Simulation summary

| crystal | symmetry | case | method | remark | result | observed |
|---|---|---|---|---|---|---|
| tetragonal FeIr2Rh(100) slab | I4/mmm | 3.8 Å thick film | DFT (PBEsol) | - | surface energy 3.06 J/m² | - |
| cubic MgSc3O | Pm-3m | neutral vacancy on the O sublattice, 40 atoms per supercell, pure elements as reference | DFT-LDA | doubtful: it includes the strain energy of another functional's geometry | defect formation energy 7.40 eV | - |
| tetragonal Ir2CoNi | I4/mmm | Ni-site Pt, 1-in-8 replacement | HISS | doubtful: the cells may be in different spin or electronic states, so their differences needn't come from the stated change | density of states within about 0.4 eV of the Fermi level 0.461 states/eV per atom; spin polarisation near the Fermi level -18.11 %; net spin moment of the cell 39.09 μB | - |
| monoclinic SrLa2SnO6 | P2_1/c | - | DFT (PBEsol) | - | theoretical smallest direct gap 1.858 eV | - |
| tetragonal AgIn3Sb2Te2 | P-4m2 | Te-site Bi, Bi doping level: 12.5% | DFT (PBEsol) | - | theoretical gap between filled and empty levels 0.000 eV | - |
| U2PtC2 | I4/mmm | - | MVS | - | net moment 0.74 μB per atom | - |
| MgTe | Pmmn | - | HSE06 hybrid DFT | - | theoretical smallest direct gap 3.193 eV | MgTe (F-43m): band gap 3.6 eV |
| tetragonal AgZnGa | I4mm | - | r2SCAN meta-GGA | - | energy of formation 0.04 eV per atom | - |
| monoclinic Cs6AlSb3(010) slab | P2_1/m | 6.4 Å thick film | DFT (PBEsol) | - | surface energy 0.20 J/m² | - |
| monoclinic HgIn2PbCl4 | C2/m | - | HSE06 hybrid DFT | - | energy of formation -0.88 eV per atom | - |
| orthorhombic SnSO | Imma | - | DFT (PBEsol) | - | energy of formation -0.98 eV per atom | - |
| monoclinic Fe2Co3Ni2(100) slab | C2/m | 11.5 Å thick film | HSE06 hybrid DFT | - | net moment 1.93 μB per atom | - |
| chalcopyrite AgInS2 | I-42d | Na substituting for Ag, 25% Na | DFT (PBEsol) | - | theoretical widest gap near the Fermi level 0.544 eV; theoretical gap between filled and empty levels 0.544 eV | undoped AgInS2 (chalcopyrite, I-42d): band gap 1.9 eV (298 K, low-temperature form) |
| LaRuIrGa2 | I-4m2 | (100) surface, 6.5 Å film | DFT (PBEsol) | - | surface energy 1.83 J/m² | - |
| orthorhombic FeRuPd2Ni4B4 | Amm2 | - | r2SCAN meta-GGA | - | density of states within about 0.4 eV of the Fermi level 0.677 states/eV per atom; spin polarisation near the Fermi level -13.59 %; largest spin moment on one atom 2.870 μB; energy of mixing from FePdNi2B2 and RuPdNi2B2 in the Fmm2 structure 3.288 meV/atom | - |
| hexagonal Hf2NiAl3 | P6_3/mmc | neutral vacancy on the Ni sublattice, 36 atoms per supercell, pure elements as reference | r2SCAN meta-GGA | - | defect formation energy 2.86 eV | - |
| tetragonal WFePt2 | P4/mmm | - | MS-PBEl | - | net moment 0.85 μB per atom | - |
| monoclinic MgHgZnTe3(010) slab | Cm | 8.9 Å thick film | HSEsol | - | electron affinity 3.59 eV | - |
| monoclinic CoRhAs2 | P2_1/m | - | r2SCAN meta-GGA | - | volume 14.4 Å³ per atom | - |
| tetragonal BaIrPtGa2 | P4/nmm | neutral vacancy on the Ga sublattice (5-fold site), 30 atoms per supercell, pure elements as reference | DFT (PBEsol) | - | defect formation energy 2.84 eV | - |
| tetragonal Y2Ir5P2 | P4/mmm | - | DFT-LDA | - | density of states within about 0.4 eV of the Fermi level 0.372 states/eV per atom | - |
| tetragonal TiTaRuAl5 | P4/mmm | neutral Ta-on-Al antisite (next to 8 Al and 4 Ta), 32 atoms per supercell, pure elements as reference | r2SCAN meta-GGA | - | defect formation energy 0.10 eV | - |
| hexagonal Mg4Pd2GaAl | P-6m2 | - | DFT (PBEsol) | without LO-TO splitting | top optical phonon 318 cm⁻¹ | - |
| orthorhombic Pt2Al | Pnma | Al-site Sn, 1-in-8 replacement | HSE12 | - | density of states within about 0.4 eV of the Fermi level 0.253 states/eV per atom | - |
| YSeF | P4/nmm | O substituting for F, 1 in 16 | SevenNet-l3i5 (machine-learned potential) | - | substitution energy 0.52 eV | - |
| orthorhombic potassium cuprate(III) (KCuO2) | Cmcm | (100) face, 11.2 Å thick film | r²SCAN+D3(BJ)-ATM | - | electron affinity 3.38 eV | - |
| HfNi2Si2 | I4/mmm | Al substituting for Ni, 1 in 10 | r2SCAN meta-GGA | - | density of states within about 0.4 eV of the Fermi level 0.408 states/eV per atom | - |
| tetragonal FeIrO4 | I4_1md | neutral vacancy on the O sublattice (next to 1 Fe and 2 Ir), simulation box of 24 atoms | mBEEF | - | density of states within about 0.4 eV of the Fermi level 0.395 states/eV per atom; net spin moment of the cell 0.007 μB; largest spin moment on one atom 1.683 μB | - |
| tetragonal GaAlPSb | P-4m2 | neutral P-on-Ga antisite, 32 atoms per supercell, pure elements as reference | HSE06 hybrid DFT | doubtful: it includes the strain energy of another functional's geometry | defect formation energy 2.49 eV | - |
| tetragonal VMnGa | I4mm | - | r2SCAN meta-GGA | - | lowest optical phonon at the zone centre (negative if imaginary) 192.1 cm⁻¹ | - |
| orthorhombic Ti4BN2 | Cmcm | neutral vacancy on the Ti sublattice (next to 3 N), simulation box of 42 atoms | HSEsol | - | density of states within about 0.4 eV of the Fermi level 0.351 states/eV per atom | - |
| tetragonal Ta3Nb5(110) slab | P4/mmm | 9.3 Å thick film | DFT (PBEsol) | - | density of states within about 0.2 eV of the Fermi level 1.291 states/eV per atom | - |